tetragonal BaCoS2 (P4/nmm): theory against experiment

Lattice constant a
- calculated, r2SCAN meta-GGA: 4.477 Å
- expt.: 4.568 Å (diffraction)

Volume
- calculated, r2SCAN meta-GGA: 22.48 Å³/atom
- calculated, r2SCAN+rVV10: 22.08 Å³/atom
- calculated, PET-OMat-S (machine-learned potential): 21.83 Å³/atom
- calculated, DFT (PBEsol): 20.13 Å³/atom
- expt.: 23.32 Å³/atom (diffraction)

Lattice constant c
- calculated, r2SCAN meta-GGA: 8.975 Å
- expt.: 8.942 Å (diffraction)